Crystal & Space group & System & Theory & Remark & Result & experimental value \\
\hline
O$_{6}$TaTi$_{2}$ & No. 149 & - & HLE17 & - & D(E) averaged from about 0.2 eV below to about 0.2 eV above E$_{F}$ 0.393 states/eV per atom; spin polarisation in the vicinity of the Fermi level 99.85 %; largest on-site spin moment 0.662 μ_B & - \\
BaLaO$_{6}$Ti$_{2}$ & No. 123 & - & DFT (PBEsol) & - & D(E) averaged from about 0.2 eV below to about 0.2 eV above E$_{F}$ 0.257 states/eV per atom & - \\
AsTe$_{2}$ & No. 164 & - & DFT (PBEsol) & doubtful: the k-mesh, or the interpolation on it, may be too coarse & D(E) averaged from about 0.2 eV below to about 0.2 eV above E$_{F}$ 0.670 states/eV per atom; Fermi velocity averaged over the Fermi surface 9.406 10⁵ m/s & - \\
GeSi$_{5}$Ti$_{3}$ & No. 107 & - & r2SCAN+rVV10 & - & D(E) averaged from about 0.2 eV below to about 0.2 eV above E$_{F}$ 0.693 states/eV per atom & - \\
Cu$_{3}$NiPd & No. 15 & on the lattice of PdAuCu3 & hybrid DFT (HSE06) & - & D(E) averaged from about 0.2 eV below to about 0.2 eV above E$_{F}$ 0.323 states/eV per atom & - \\
Y5NiSe4 & I4/m & - & DFT (LDA) & - & D(E) averaged from about 0.2 eV below to about 0.2 eV above E$_{F}$ 0.658 states/eV per atom & - \\
FeGe$_{2}$ScZr & No. 12 & - & DFT (r2SCAN) & - & D(E) averaged from about 0.2 eV below to about 0.2 eV above E$_{F}$ 0.648 states/eV per atom; arithmetic mean of the Voigt and Reuss shear moduli 81.69 GPa; Hill Young's modulus E$_{H}$ 204.2 GPa; Hill-averaged Poisson ratio 0.250; v$_{L}$ (polycrystal) 6.064 km/s; speed of sound (shear waves, polycrystal) 3.502 km/s & - \\
Au$_{4}$Pd & No. 71 & - & hybrid DFT (HSE06) & - & D(E) averaged from about 0.2 eV below to about 0.2 eV above E$_{F}$ 0.234 states/eV per atom & - \\
YPt2Sb & P63/mmc & - & hybrid DFT (HSE06) & - & D(E) averaged from about 0.2 eV below to about 0.2 eV above E$_{F}$ 0.558 states/eV per atom & - \\
MnPt$_{4}$Zn & No. 123 & - & hybrid DFT (HSE06) & not the ground state & D(E) averaged from about 0.2 eV below to about 0.2 eV above E$_{F}$ 0.321 states/eV per atom; spin polarisation in the vicinity of the Fermi level -0.88 %; arithmetic mean of the Voigt and Reuss shear moduli 77.91 GPa; Hill Young's modulus E$_{H}$ 207.5 GPa; C$_{11}$ 379.3 GPa; C$_{12}$ 82.77 GPa & - \\
D022 Pt$_{3}$V & No. 139 & - & MS-PBEl & - & D(E) averaged from about 0.2 eV below to about 0.2 eV above E$_{F}$ 0.795 states/eV per atom; Fermi velocity averaged over the Fermi surface 3.809 10⁵ m/s; spin polarisation in the vicinity of the Fermi level 34.86 %; largest on-site spin moment 1.112 μ_B & Pt3V (phase not stated): ordered moment 1 μB (for V, 1.7 K, atomically ordered) \\
ordered In$_{0.6}$Ga$_{0.4}$As & No. 123 & on the lattice of In3Ga2Sb5 & hybrid DFT (HSE06) & doubtful & D(E) averaged from about 0.2 eV below to about 0.2 eV above E$_{F}$ 0.287 states/eV per atom & - \\
BaCuPb2 & Cmcm & on the lattice of BaCuSn2 & hybrid DFT (HSE06) & - & D(E) averaged from about 0.2 eV below to about 0.2 eV above E$_{F}$ 0.351 states/eV per atom & - \\
C$_{3}$HfSiTi$_{3}$ & No. 160 & +0.5% uniaxial strain along [0001] & DFT (PBEsol) & - & D(E) averaged from about 0.2 eV below to about 0.2 eV above E$_{F}$ 0.292 states/eV per atom; strain energy per atom 0.311 meV atom⁻¹; uniaxial stress σ (positive in tension) 1.565 GPa & - \\
BFe & No. 62 & - & vdW-DF-cx & - & D(E) averaged from about 0.2 eV below to about 0.2 eV above E$_{F}$ 0.793 states/eV per atom; spin polarisation in the vicinity of the Fermi level -76.30 %; largest on-site spin moment 1.181 μ_B & ordered moment 1.1 μB (for Fe, 4 K, magnetisation) \\
MoNTa & No. 129 & +2% uniaxial strain along [001] & rSCAN & - & D(E) averaged from about 0.2 eV below to about 0.2 eV above E$_{F}$ 0.249 states/eV per atom; strain energy per atom 6.220 meV atom⁻¹; uniaxial stress σ (positive in tension) 8.087 GPa & - \\